DFT results

the TbMn₄Al₈(100) surface (space group I4/mmm) was studied in r2SCAN meta-GGA, where its surface energy σ equals 1.55 J/m2.
Within AMSET, without screening, in r²SCAN, Lu₂UO₆ (space group P321) (temperature: 900, carriers: electrons, doping: 19) is found to have an electron mobility at 900 K (AMSET) of 0.0 cm²/Vs, a S (AMSET, ne = 10¹⁹ cm⁻³, T = 900 K) of -638 μV K⁻¹ and a maximum n-type power factor at 900 K (AMSET) of 0.4 μW/(cm K²).
Measurements on La2W3O12 (C2/c) find a bulk modulus of 63.4 GPa (powder, diamond-anvil-cell XRD to 6 GPa). La₂W₃O₁₂ (space group C2/c) was studied in r²SCAN, Reuss's bound at 300 K, where its Reuss bulk modulus KR at room temperature (r2SCAN) equals 61.0 GPa.
Within an optimally tuned hybrid (PBE-based), CdBeSe₂ (space group I4̄2d) is found to have a tuned short-range exact-exchange mixing parameter of 34.8 % and a spread of the Wannier function used for tuning of 2.77 Å².
Within r2SCAN meta-GGA, Ho₂Ir₅B₄ (space group Fmmm) is found to have a phonon-limited resistivity at room temperature along the most conductive direction (r2SCAN) of 32.09 uOhm cm.
Within Boltzmann equation in r²SCAN+U, K₂Ni₃Ge₅O₁₄ (space group P1̄) (remark: without scattering by spins) is found to have an average lattice thermal conductivity at room temperature from the Boltzmann transport equation with r2SCAN+U of 1.83 W/m·K.
Within r²SCAN, for the best-conducting or the mean polarisation, Cu₁₀In₇ (space group C2/m) is found to have a first plasmon energy Ep (best-conducting or mean polarisation) of 12.63 eV.
Within HSE06 hybrid DFT, CaBe2Se3 (space group Cc) is found to have a cell volume per atom of 20.6 Å3/atom.
CaV₂O₆ (space group C2/m) was studied in r²SCAN, of the electrons alone, at long wavelengths, where its optical anisotropy Δn equals 0.249 and its refr. index equals 1.935.
CaGd₄O₇ (space group P1̄) was studied in Boltzmann equation in r²SCAN (remark: without scattering by spins), where its lattice thermal conductivity anisotropy ratio κ_max/κ_min at room temperature (BTE, r2SCAN) equals 1.44, its smallest principal value of the lattice thermal conductivity tensor at room temperature calculated with the r²SCAN functional equals 2.25 W/m·K and its orientation-averaged phonon thermal conductivity at room temperature from r²SCAN Boltzmann transport calculations equals 2.70 W/m·K.
Sr₂FeAl₃O₈ (space group P2₁) was studied in HSE06, on the structure from r²SCAN+U, where its high-frequency dielectric constant ε∞ equals 2.89.
Sb₃Se₂ (space group C2/m) was studied in r²SCAN, intrinsic part, bands filled at 300 K, where its spin Hall conductivity (r2SCAN) equals 89 ħ/e S/cm and its unconventional spin Hall conductivity (r²SCAN, spin polarisation along the spin flow) equals 32 ħ/e S/cm.
K2SrAu4 (space group R-3m) was studied in r²SCAN+rVV10, where its crystallographic density Dx equals 6.75 g/cm³, its energy relative to the most stable decomposition products equals 37 meV atom⁻¹, its atomisation energy per atom equals 3.16 eV per atom and its DOS at EF equals 0.32 per eV per atom.
When SmCrO4 (I41/amd) is measured, the volume is 13.92 Å³/atom (diffraction). zircon-type SmCrO₄ was studied in r2SCAN meta-GGA, where its cell volume per atom equals 13.8 Å3/atom.
olivine-type Mg₂SnSe₄ was studied in MPB, on r²SCAN with the gap of HSE06, where its minimum pitch between two waveguides at 532 nm equals 494 nm.
Ba₄Lu₆O₁₃ (space group Iba2) was studied in r2SCAN meta-GGA (remark: without LO-TO splitting), where its maximum zone-center phonon frequency (no LO-TO splitting) equals 745 1/cm.
Y₃Cu₂Al₇ (space group R3̄m) was studied in r²SCAN, for the best-conducting or the mean polarisation (remark: above a zero of ε1 at 0.89 eV that is too damped to count), where its first plasmon energy Ep (best-conducting or mean polarisation) equals 14.76 eV.
PrNd6Se8 (space group Fm-3m) was studied in r²SCAN+rVV10, where its enthalpy of formation equals -2.16 eV per atom.
Sr4PdO6 (space group R-3c) was studied in r2SCAN meta-GGA, where its bulk modulus K equals 104 GPa.
Sr₂Rh₆P₅ (space group I4/mmm) was studied in r2SCAN meta-GGA, where its enthalpy of formation equals -1.01 eV per atom.
When OsAsS (P21/c) is measured, the density is 10.03 g/cm³ (arsenopyrite type, 298 K, X-ray density). Within r²SCAN+rVV10, osarsite (OsAsS) is found to have a crystallographic density Dx of 10.11 g/cm³, an energy relative to the most stable decomposition products of -45 meV atom⁻¹ and an atomisation energy per atom of 5.37 eV per atom.
Hf₂Se₃S₃ (space group Pm) was studied in Boltzmann equation in r²SCAN+D4, where its off-diagonal fraction κOD/κL at room temperature (BTE, r2SCAN) equals 1.09 %, its orientation-averaged phonon thermal conductivity at room temperature from r²SCAN Boltzmann transport calculations equals 8.09 W/m·K, its r2SCAN+vdW average phonon linewidth-to-frequency ratio at room temperature equals 1.1 %, its minimum over directions of the lattice thermal conductivity κl at room temperature from r2SCAN Boltzmann transport equals 0.88 W/m·K and its κ_lat anisotropy (most conductive over least conductive direction) at room temperature in r2SCAN with a dispersion correction equals 18.6.
Within HSE06 hybrid DFT, TiP3O9 (space group Cc) is found to have a computed E_gap of 3.10 eV.
Within r²SCAN, intrinsic part, bands filled at 300 K, BiNiSe (space group P213) (remark: without its moments) is found to have an unconventional spin Hall conductivity (r²SCAN, spin polarisation along the spin flow) of 77 ħ/e S/cm and a spin Hall conductivity (r2SCAN) of 472 ħ/e S/cm.
Within r2SCAN meta-GGA, BeCdSn₂P₄ (space group I4̄) is found to have an enthalpy of formation of -0.21 eV per atom.
Cd4SeS3 (space group R3m) was studied in HSE06 hybrid DFT, where its computed min. direct gap equals 1.68 eV.
Within r2SCAN meta-GGA, Li₂W₂O₇ (space group P1̄) is found to have a bulk modulus K of 64 GPa.
Within HSE06 hybrid DFT, AgIn₂SbTe₂ (space group I4̄m2) is found to have a computed E_gap of 0.45 eV.
Within a calculation of effective masses (r²SCAN on HSE06's structure, without spin-orbit coupling), β-NbON is found to have an energy separation between the CBM and the opposite-spin conduction band edge of 0.00 eV, a splitting between the lowest and next conduction bands at the conduction band minimum of 0.55 eV, a smallest separation ΔE_min to the next band for near-edge hole states of 0.00 eV, a hole effective mass in the lightest direction of 0.84 mₑ, an effective hole mass mh* along the direction of largest mass of 4.91 mₑ and a depth of the highest opposite-spin valence state below the valence band maximum of 0.00 eV.
Within r²SCAN+rVV10, Ba₂Mg(BO₃)₂ (space group R3̄m) is found to have a crystallographic density Dx of 5.13 g/cm³, an energy relative to the most stable decomposition products of -48 meV atom⁻¹ and an atomisation energy per atom of 6.35 eV per atom.
Within r2SCAN meta-GGA, NaYSe₂ (space group R3̄m) is found to have an enthalpy of formation of -2.00 eV per atom.
Within r²SCAN+rVV10 with independent particles and HSE06's gap, where absorption reaches 1 per μm, Zn2Sn2As3P (space group C2) (gap: HSE06, wavelength: 589, thickness: 500) is found to have a photon energy at which the absorption coefficient reaches 1 μm⁻¹ of 1.05 eV.